Formula & Symmetry & System & Functional & Remark & Result & observed \\
\hline
Nb$_5$Si$_3$ & I4/mcm & using the Nb$_5$Ge$_3$ cell parameters & PBE & - & density of states within about 0.4 eV of the Fermi energy 0.451 states/eV per atom & - \\
RhIrO4 & Pmn21 & +2.25% uniaxial strain along [100] & PBEsol & - & mean atomic volume 10.5 Å³/atom & - \\
O$_6$Pb$_2$TiZr & P4mm & - & MACE-MPA-0 (machine-learned potential) & doubtful: it relaxed to a cell whose proportions differ from the given one's by over 8% & energy per atom referenced to the Pmm2 structure -6.42 meV per atom & - \\
ordered In$_{0.75}$Ga$_{0.25}$Se & Pm & under uniaxial strain of -3.6% in the [100] direction & PET-OMat-S+D3(BJ) (machine-learned potential) & - & mean atomic volume 27.6 Å³/atom & - \\
Ga$_2$InP$_3$ & Imm2 & - & PBEsol & - & mean atomic volume 21.7 Å³/atom & - \\
Br$_2$NbSe$_2$ & C2/m & (001) biaxial strain, ε = +1.2% & PBE+D3(BJ) & doubtful & static ε$_r$ 8.5 & - \\
cubic O$_3$SrTi & Pm$\bar{3}$m & (001) biaxial strain, ε = -1% & GW (G0W0@PBE) & - & theoretical smallest valence-to-conduction band gap at the same k-point 3.607 eV & unstrained O3SrTi (cubic perovskite, Pm-3m): smallest direct gap = 3.75 eV (Γ-Γ) \\
Al$_2$Cd$_2$InO$_8$Sc & Pm & under an applied pressure of 12 GPa & r2SCAN & - & mean atomic volume 10.8 Å³/atom & - \\
In$_3$NP$_2$ & Pm & - & PET-OMat-S (machine-learned potential) & - & mean atomic volume 22.5 Å³/atom & - \\
HfN$_4$Nb$_2$Ta & P4/mmm & - & SevenNet-0 (machine-learned potential) & - & E$_f$ -1.19 eV/atom & - \\
O$_2$SnZn & P2$_1$/m & - & r2SCAN+rVV10 & - & hole conductivity effective mass (directional harmonic mean) 1.598 m₀ & - \\
InGaSeTe & P-6m2 & - & LDA & doubtful: it includes the strain energy of another functional's geometry & E$_f$ -0.39 eV/atom & - \\
CSiTaTi & R3m & - & PBE & - & density of states within about 0.2 eV of the Fermi energy 0.614 states/eV per atom & - \\
cubic BaO$_3$Ti & - & at 4 GPa, relaxed from Imma & LDA & - & modulus of rigidity (Hill average) 137.9 GPa; E$_{Hill}$ 340.9 GPa; single-crystal elastic constant C11 389.6 GPa; single-crystal elastic constant C12 128.6 GPa; single-crystal elastic constant C44 143.0 GPa; enthalpy with the Pm$\bar{3}$m phase taken as zero -0.06 meV per atom & BaO3Ti (P4mm) at ambient pressure: shear modulus = 37 GPa (298 K); BaO3Ti (cubic, Pm-3m) at ambient pressure: Young's modulus = 120 GPa (ceramic, above Tc), C11 = 214 GPa, C12 = 140 GPa, C44 = 119 GPa \\
ordered In$_{0.5}$Al$_{0.5}$N & P3m1 & under uniaxial strain of +1.5% in the [0001] direction & r2SCAN & - & hole conductivity effective mass (directional harmonic mean) 0.487 m₀ & - \\
VSn2S5Se & P3m1 & -1.6% uniaxial strain along [1-100] & rev-vdW-DF2 & - & mean atomic volume 21.5 Å³/atom & - \\
cubic AlAs & - & - & PBE & - & mean atomic volume 23.8 Å³/atom & volume = 22.67 Å³/atom (diffraction) \\
wurtzite BeO & P63mc & +1% biaxial strain in the (0001) plane & LDA & - & strain energy E$_s$ 2.278 meV per atom; average of the two in-plane principal stresses (tension taken as positive) 5.404 GPa & - \\
KScHf2O6 & I-42m & - & PBEsol & - & theoretical smallest valence-to-conduction band gap at the same k-point 3.294 eV & - \\
KLaRuO4 & I4mm & +3% biaxial strain in the (001) plane & SevenNet-0 (machine-learned potential) & - & mean atomic volume 14.7 Å³/atom & - \\
As$_4$GaIn$_5$PSb & Pm & - & PBE & - & unit cell dimension a 7.552 angstrom; b-axis length 4.339 angstrom; lattice constant c 10.68 angstrom; calculated density 5.204 g/cm^3; average nearest-neighbour interatomic distance 2.621 angstrom; lattice angle β of the conventional cell 90.11 ° & - \\
Bi$_2$LiNbO$_6$ & Pm & - & PBE & doubtful: it includes the strain energy of another functional's geometry & E$_f$ -1.86 eV/atom & - \\
NbTe$_2$ & - & 2D slab & PBEsol & without LO-TO splitting & highest-frequency Γ mode without LO–TO splitting 256 cm^-1 & - \\
Mg$_5$O$_7$Zn$_2$ & R$\bar{3}$m & under uniaxial strain of -1.5% in the [11$\bar{2}$0] direction & PBEsol & - & conduction-band effective mass 0.33 m₀ & - \\